Calculated properties

compound, symmetry, case, functional, softest optical mode frequency at q = 0 (negative if unstable) [1/cm], ⟨ε_∞⟩, long-wavelength refractive index n_∞ averaged over polarisation directions, expt.
alpha-PbO2-type GeO2, Pbcn, -0.75% biaxial strain in the (001) plane, PBEsol, 192.3, 4.543, 2.131, unstrained GeO2 (P42/mnm): electronic permittivity 4.1 (in the basal plane); unstrained GeO2 (amorphous): refractive index 1.571